{"compound": "HfV4In", "space_group": "F-43m", "method": "r2SCAN", "energy of formation [eV per atom]": 0.00}
{"compound": "K3SnHF8", "space_group": "C2/c", "method": "r2SCAN", "energy of formation [eV per atom]": -2.82}
{"compound": "Cu4MgSc", "space_group": "F-43m", "method": "r2SCAN", "energy of formation [eV per atom]": -0.23}
{"compound": "LiBaAgGeS4", "space_group": "I-4", "method": "r2SCAN", "energy of formation [eV per atom]": -1.20}
{"compound": "Na3GaSe3", "space_group": "P21/c", "method": "r²SCAN+rVV10", "energy of formation [eV per atom]": -1.14}
{"compound": "Pd5Y2Ge3", "space_group": "Cmc2_1", "method": "r2SCAN", "energy of formation [eV per atom]": -0.80}
{"compound": "Pd2MgY2", "space_group": "P4/mbm", "method": "r2SCAN", "energy of formation [eV per atom]": -0.78}
{"compound": "IrPtB", "space_group": "Fdd2", "method": "r2SCAN", "energy of formation [eV per atom]": -0.25}
{"compound": "K2CePuO4", "space_group": "P2/m", "method": "r²SCAN+U", "energy of formation [eV per atom]": -2.89}
{"compound": "AlCuRh2", "space_group": "Fm-3m", "method": "r2SCAN", "energy of formation [eV per atom]": -0.57}
{"compound": "Pt13Y9", "space_group": "C2/m", "method": "r2SCAN", "energy of formation [eV per atom]": -1.23}
{"compound": "Rb2OHI", "space_group": "P2_1/m", "method": "r²SCAN+rVV10", "energy of formation [eV per atom]": -1.55}
{"compound": "NpGdO5", "space_group": "C2/c", "method": "r2SCAN", "energy of formation [eV per atom]": -3.08}
{"compound": "NdPt", "space_group": "Cmcm", "observed": "NdPt (Pnma): formation enthalpy = -208.8 kJ/mol (direct synthesis calorimetry at 1477 K)", "method": "r2SCAN", "energy of formation [eV per atom]": -1.25}
{"compound": "LiLuPtPb", "space_group": "F-43m", "method": "r2SCAN", "energy of formation [eV per atom]": -0.80}
{"compound": "Ga2InAg", "space_group": "P2_1/m", "method": "r2SCAN", "energy of formation [eV per atom]": 0.08}